First-principles data

crystal	symmetry	system	experimental value	functional	remark	result
Cs₃O₂S₂Ta	Imm2	-	-	DSH	-	calculated smallest direct gap 5.650 eV
Ag₆AuLiPt₄	I4/mmm	-	-	DFT-HSE06	doubtful	density of states within about 0.4 eV of the Fermi level 0.279 states/eV per atom
A15 SnTa₃	-	-3.6% isotropic strain within the (001) plane	unstrained SnTa3 (A15, Pm-3n): band gap 0 eV (a metal, no gap)	DFT-r2SCAN	-	calculated band gap 0.00 eV
Cu₂MgS₄Si	I-42m	-	-	AK13	doubtful	mean electron mass 1.15 electron masses
NbMo5	Cmmm	-	-	DFT-HSE06	doubtful: it includes the strain energy of another functional's geometry	energy of formation -0.06 eV per atom
CsF₄TlZn	I4mm	-	-	DFT-PBEsol	-	lowest optical phonon at the zone centre (negative if imaginary) 32.55 cm⁻¹
As₂LaMg₂	P-3m1	-	-	DFT (LDA)	without LO-TO splitting	top optical phonon 280 cm⁻¹
MgAl3	I4/mmm	on the lattice of VAl3	-	DFT-PBEsol	without LO-TO splitting	top optical phonon 409 cm⁻¹
TeZr	Pnma	same cell size and shape as TiTe	-	DFT-r2SCAN	-	mean distance to the nearest neighbour 2.762 Å; mean distance from the Zr site to its 8 nearest neighbours 2.917 Å
ClCsHORb	P1	-	-	DFT-PBEsol	-	energy of formation -1.59 eV per atom
CdSb₂	P4₃2₁2	-	-	PET-OMAD-S+D3(BJ) (machine-learned potential)	-	energy of formation 0.16 eV per atom
Pb3SiGe4	Amm2	-	-	DFT-PBEsol	-	lowest optical phonon at the zone centre (negative if imaginary) 16.04 cm⁻¹
TiB3N4	Pm	-	-	GFN1-xTB (tight binding)	-	bulk modulus 238 GPa
CsRhSe₂	R-3m	-	-	DD-r²SCANH	-	calculated smallest direct gap 1.701 eV
Au₂BaSe₂SiTe₂	C2	-	-	DFT-r2SCAN	-	hole mass (harmonic mean over directions) 0.533 m_e
Ni3InAl2	P4/mmm	-	-	HSE12s	-	density of states within about 0.2 eV of the Fermi level 0.259 states/eV per atom
IrRh₇	Fm-3m	-	-	r²SCAN+rVV10	-	density of states within about 0.2 eV of the Fermi level 1.244 states/eV per atom
GeMgN₂	P3m1	-	-	DFT-PBEsol	-	volume 12.0 Å³ per atom
AuCrO₂	P6₃/mmc	-	-	DFT-PBEsol	not the ground state	largest spin moment on one atom 2.522 μB
AgCl₃Zn	Cmc2₁	-	-	rVV10	doubtful	hole mass (harmonic mean over directions) 2.655 m_e
Al₈CaCdO₁₄	C2	-	-	r²SCAN+D4	-	mean electron mass 0.45 electron masses
CuF₆Pt	R-3	under uniaxial strain of +2% in the [0001] direction, other dimensions fixed	-	DFT-r2SCAN	-	mean distance to the nearest neighbour 1.960 Å; shortest distance from Pt to its first shell of neighbours 1.955 Å; longest distance from Pt to its first shell of neighbours 1.955 Å
Ag2ZnPbTe4	I-4	-	-	DFT-PBEsol	-	energy of formation -0.11 eV per atom
Au₃GaSb₂	I4/mmm	-	-	DFT-HSE06	-	density of states within about 0.2 eV of the Fermi level 0.278 states/eV per atom
MgO₃P	R-3	-	-	r²SCAN+D4	without LO-TO splitting	top optical phonon 761 cm⁻¹
BeCdSe₂	P-4m2	-	-	PBEsol on HSE06 bands+SOC	-	electron mobility at 300 K (mean over directions) 482.0 cm²/(V s); electron mobility at 300 K (in the basal plane) 483.6 cm²/(V s); electron mobility at 300 K (along c) 478.9 cm²/(V s); electron mobility at 300 K (in the strained plane, on average) 483.6 cm²/(V s); electron mobility at 300 K (normal to the strained plane) 478.9 cm²/(V s); hole mobility at 300 K (mean over directions) 107.5 cm²/(V s)
B2 CuPd	Pm-3m	-	formation enthalpy -25.3 kJ/mol	RPA@r²SCAN	-	energy of formation -0.16 eV per atom
Cd₂O₄Zr	Imma	-	-	vdW-DF3-opt2	-	mean electron mass 0.30 electron masses
WSe3	Pm-3m	+2.4% biaxial strain in the (001) plane	-	r²SCAN+SOC	-	mean in-plane stress, positive in tension 3.714 GPa
Sc5TiW2Zn4	I4mm	-	-	DFT-r2SCAN	-	density of states within about 0.4 eV of the Fermi level 1.023 states/eV per atom; highest zone-centre vibration of the computed cell 256.0 cm⁻¹
AlCuPdZn	P4mm	-	-	PET-OMat-S (machine-learned potential)	-	volume 13.8 Å³ per atom
InIrS	Pmn2₁	-	-	SOGGA	-	mean electron mass 0.48 electron masses